{"formula": "Sb5Se8 (001)", "sg": "F-43m, #216", "case": "film thickness 5.8 Å", "xc": "r2SCAN+D4+SOC", "calculated band gap [eV]": 0.0}
{"formula": "La2Co3NiSi4", "sg": "P-4m2", "xc": "DFT (r2SCAN)", "lattice constant a [Å]": 4.063, "lattice constant c [Å]": 9.841}
{"formula": "TaNi2P2", "case": "film with its surfaces parallel to the (11-20) planes, slab thickness of about 15 Å, surface indexed in the ordered cell", "xc": "SCAN+rVV10", "work function [eV]": 4.9}
{"formula": "MgC2", "sg": "P4_2/mnm, #136", "case": "Mo_Mg, 1/16 substitution", "xc": "hybrid DFT (HSE06)", "remark": "doubtful", "calculated widest gap near the Fermi level [eV]": 1.574}
{"formula": "Li5AlS4", "sg": "P2_1/m, #11", "case": "Vac_S (q = 0) (site 2 of 3), 40 atoms per supercell", "xc": "r2SCAN+rVV10", "calculated widest gap near the Fermi level [eV]": 2.803, "calculated gap between filled and empty levels [eV]": 2.803}
{"formula": "damiaoite (PtIn2)", "case": "Hg_In, 1/16 substitution", "xc": "r2SCAN+SOC", "density of states within about 0.4 eV of the Fermi level [states/eV per atom]": 0.396}
{"formula": "ordered InP0.75Sb0.25 (11-20)", "sg": "R3m, #160", "case": "film thickness 6.4 Å", "xc": "SCAN+rVV10", "ionization energy [eV]": 5.2}
{"formula": "Ti3Ir2NiIn2Al (010)", "sg": "Amm2, #38", "case": "film thickness 6.3 Å", "xc": "DFT (r2SCAN)", "surface energy [J/m2]": 1.9}
{"formula": "Ca3V2O8", "sg": "C2/m, #12", "case": "Ti_V, 1/8 substitution", "xc": "HISS", "remark": "doubtful", "calculated widest gap near the Fermi level [eV]": 3.275, "observed": "undoped Ca3V2O8 (R3c): band gap = 3.55 eV (powder, UV-vis diffuse reflectance)"}
{"formula": "hexagonal WC", "sg": "P-6m2, #187", "case": "Mn_W, 1/18 substitution", "xc": "HSEsol", "density of states within about 0.4 eV of the Fermi level [states/eV per atom]": 0.093}
{"formula": "ordered BeHg0.5Zn0.5Te2 (11-20)", "sg": "P3m1, #156", "case": "film thickness 10.4 Å", "xc": "DFT-PBEsol", "ionization energy [eV]": 5.0}
{"formula": "Si3C (11-20)", "sg": "P-6m2, #187", "case": "film thickness 8.5 Å", "xc": "DFT (r2SCAN)", "electron affinity [eV]": 4.7}
{"formula": "Pb4SnS4Se", "sg": "C2/m, #12", "case": "Vac_S (q = 0) (next to 6 Pb), 30 atoms per supercell", "xc": "HSEsol", "calculated widest gap near the Fermi level [eV]": 0.627, "calculated gap between filled and empty levels [eV]": 0.627}
{"formula": "MgTi2Mo", "case": "film with its surfaces parallel to the (110) planes, slab thickness of about 9 Å, surface indexed in the ordered cell", "xc": "DFT-PBEsol", "lattice constant a [Å]": 4.546, "lattice constant b [Å]": 6.677, "mean distance to the nearest neighbour [Å]": 2.649, "height between the outermost atoms [Å]": 6.995}
{"formula": "Ce3InC", "sg": "R-3m", "xc": "DFT-PBEsol", "lattice constant a [Å]": 6.942, "lattice constant c [Å]": 8.500}
{"formula": "RbHS", "sg": "P2_1/m, #11", "case": "Vac_H (q = 0), 36 atoms per supercell", "xc": "hybrid DFT (HSE06)", "calculated widest gap near the Fermi level [eV]": 2.609, "calculated gap between filled and empty levels [eV]": 1.703, "net spin moment of the cell [μB]": 1}
{"formula": "brookite TiO2 (010)", "sg": "Pbca, #61", "case": "film thickness 4.6 Å", "xc": "SCAN", "calculated smallest direct gap [eV]": 3.830, "observed": "bulk TiO2 (brookite, Pbca): band gap = 3.2 eV"}
{"formula": "ordered W0.8Mo0.2S1.2Te0.8", "case": "P_S (site 2 of 6) in a sheet, 1/18 substitution", "xc": "PET-OMat-S (machine-learned potential)", "substitution energy [eV]": 1.2}
{"formula": "RbAuBr4", "sg": "P21/c", "xc": "DFT (r2SCAN)", "volume [Å³/atom]": 35, "observed": "volume = 33.87 Å³/atom (diffraction)"}
{"formula": "CsTiO6I", "sg": "P312", "case": "(11-20) surface, 7.8 Å film", "xc": "HISS+SOC", "calculated band gap [eV]": 4.7}
{"formula": "ordered In0.5Ga0.5As (100)", "sg": "P-4m2, #115", "case": "film thickness 6.2 Å", "xc": "DFT (r2SCAN)", "ionization energy [eV]": 5.1}
{"formula": "ScCuOS (100)", "sg": "P4/nmm, #129", "case": "film thickness 14.4 Å", "xc": "DFT-PBEsol", "remark": "doubtful: the cells may differ in a second way, such as a distortion that only some of them made, so their differences needn't come from the stated change", "electron affinity [eV]": 2.7}
{"formula": "AgCu9 (010)", "sg": "C2/m, #12", "case": "film thickness 7.2 Å", "xc": "HISS", "calculated band gap [eV]": 0.0}
{"formula": "SrCa2Au", "sg": "P4/mmm", "case": "neutral Sr vacancy, 32-atom cell, from the pure elements", "xc": "DFT (r2SCAN)", "formation energy [eV]": 0.5}